{"formula": "ordered TiPtGe₀.₅Si₀.₅", "sg": "P4̄m2, tetragonal", "xc": "HSE12s", "volume [Å³ per atom]": 16.9}
{"formula": "Na2MgC2O6", "sg": "R-3", "expt.": "volume 10.52 Å³/atom (diffraction)", "xc": "optB88-vdW", "volume [Å³ per atom]": 10.6}
{"formula": "Mo3Ag", "sg": "Cmmm", "xc": "vdW-DF3-opt1", "volume [Å³ per atom]": 15.8}
{"formula": "NbAu2", "sg": "P6/mmm", "expt.": "volume 16.89 Å³/atom (diffraction)", "xc": "MACE-MPA-0 (machine-learned potential)", "volume [Å³ per atom]": 17.5}